Simulation summary

Task: estimate the r2SCAN+rVV10 result for ZrBeSi(0001) (P6_3/mmc).
Answer: surface energy 2.98 J/m²

Task: estimate the r2SCAN+rVV10 result for CaSiSe3 (C2/c).
Answer: density 3.88 g/cm³, energy above competing phases 74 meV/atom and cohesive energy 4.19 eV/atom

Q: What does vdW-DF3-opt2 give for TlBiCl6 (C2/m)?
A: The volume is 28.2 Å³ per atom.

Q: What does HSE (25% exact exchange in Si, 33% in Ge) defect energies with mass action give for 10^20.02 cm⁻³ Ga-doped Si–25 at.% Ge grown at a temperature of 900 °C?
A: The log10 of the holes per cm³ is 20.02, the log10 of the solubility per cm³ is 19.91 and the supersaturation is 0.0530 eV.

Q: What does PBE give for the (10-10) surface of PtPb (P63/mmc)?
A: The surface energy is 0.60 J/m².

Q: What does the study of doping limits (r2SCAN+rVV10, against HSE06's band edges) give for Zn3Te2Se (P3m1)?
A: The p-type doping limit above the valence-band top is -0.69 eV and the n-type doping limit below the conduction-band bottom is -0.09 eV.

Q: What does PBE give for potarite (PdHg)?
A: The computed band gap is 0.00 eV.

Q: What does r2SCAN+rVV10 give for CuTaTe2 (P21/m)?
A: The energy of formation is -0.16 eV per atom.

Q: What does r2SCAN give for KNdCuO3 (C2/m)?
A: The energy of formation is -2.19 eV per atom.

Q: What does VASP (PBEsol with hybrid band edges) give for ZnTe with 30% MgTe, doped with 10^20.7 cm⁻³ Ag, grown at 1000 °C with anion share 1 and 10^−1 bar of hydrogen, annealed at 500 °C?
A: The acceptor level is 0.244 eV and the supersaturation is 0.0434 eV.

Q: What does r2SCAN+rVV10 give for Li2BaSrSb2 (Pmn2_1)?
A: The net moment is 0.00 μB per atom.

Task: estimate the r2SCAN+rVV10 result for Zr2CdC (P6_3/mmc).
Answer: energy of formation -0.64 eV per atom

Q: What does r2SCAN give for YNiSb (F-43m)?
A: The net moment is 0.00 μB per atom.

Q: What does r2SCAN give for Pd2In3Sn (P-4m2)?
A: The density is 8.55 g/cm³, the energy above competing phases is 8 meV/atom, the cohesive energy is 3.55 eV/atom and the states at Fermi level is 0.35 per eV per atom.

Q: What does VASP (PBEsol with hybrid band edges) give for beryllium-doped AlSb containing 30 mol% GaSb, with a dopant concentration of 10^20.35 cm⁻³, after growth in 10^−3 bar of hydrogen at 700 °C and anion share 0.6 followed by annealing at 350 °C?
A: The log10 of the holes per cm³ is 20.28, the acceptor level is 0.0242 eV, the log10 of the compensating charge per cm³ is 19.11 and the supersaturation is 0.464 eV.

Q: What does our DFT code (PBEsol) give for 20 nm As-doped Si (4×10²⁰ cm⁻³) on Ga-doped Si (1×10¹⁸ cm⁻³) after annealing at 1250 °C for 0.02 s?
A: The drive-in is 4.35 nm, the sheet resistance is 281 Ω/sq, the slope at the junction is 0.562 nm/decade and the active dopant at the surface is 22.2 10¹⁹ cm⁻³.

Q: What does PBE give for the (100) surface of CsBa4Pt4Au (Cm)?
A: The surface energy is 0.11 J/m².

Task: estimate the r2SCAN result for BaCu4S3 (Cmcm).
Answer: net moment 0.00 μB per atom

Task: estimate the r2SCAN result for Nb2MoGaN (Cmcm).
Answer: net moment 0.00 μB per atom

Q: What does r2SCAN+rVV10 give for Y3Ni2PdBi3 (Pmm2)?
A: The volume is 22.7 Å³ per atom.

Task: estimate the r2SCAN result for CsAs4O6I (P6/mmm).
Answer: electronic permittivity by r2SCAN 4.06

Task: estimate the HSE (33% exact exchange) defect energies in mass action result for GaAs, doped with 10^16.91 cm⁻³ Be, grown at 650 °C with anion share 0.1 (remark: an upper limit).
Answer: log10 of the compensating charge per cm³ 12

Q: What does r2SCAN+rVV10 give for La2RuIr (I4/mmm) (spin-restricted)?
A: The energy of formation is -0.30 eV per atom.

Task: estimate the PET-MAD result for the (112) surface of AcPt2Si2 (P4/nmm).
Answer: adsorption energy of whole H2 by a learned potential, which relaxed the structures -0.18 eV

Q: What does r2SCAN give for Rh3PbC (Pm-3m)?
A: The volume is 14.3 Å³ per atom.

Q: What does PET-MAD, on a structure that it relaxed and DFT didn't give for the (10-12) surface of SrZnSi (P63/mmc)?
A: The adsorption energy of N by a learned potential, which relaxed the structure is -0.90 eV.

Q: What does DD-RSH-CAM, with the vacuum from r2SCAN+rVV10 give for the (0001) surface of α-MgCl2 (R-3m)?
A: The ionisation energy by DD-RSH-CAM is 10.24 eV and the electron affinity by DD-RSH-CAM is 1.22 eV.

Task: estimate the r2SCAN+rVV10 result for rocksalt cadmium(II) oxide(100).
Answer: ionization potential 5.00 eV

Task: estimate the r2SCAN+rVV10 result for CdZnSeS (P3m1).
Answer: computed least direct gap 1.69 eV
Experimentally, Cd0.5Zn0.5S0.5Se0.5 (wurtzite, P63mc) has a band gap of 2.45 eV (film, 300 K, optical transmission).

Task: estimate the r2SCAN result for beta-barium hexafluorozirconate.
Answer: net moment 0.00 μB per atom

Q: What does HSE06 give for Tl2Zn3Te4 (C222)?
A: The computed band gap is 0.87 eV.

Q: What does vdW-DF-cx give for ScHF (R-3m)?
A: The density is 3.19 g/cm³, the energy above competing phases is 48 meV/atom and the states at Fermi level is 0.24 per eV per atom.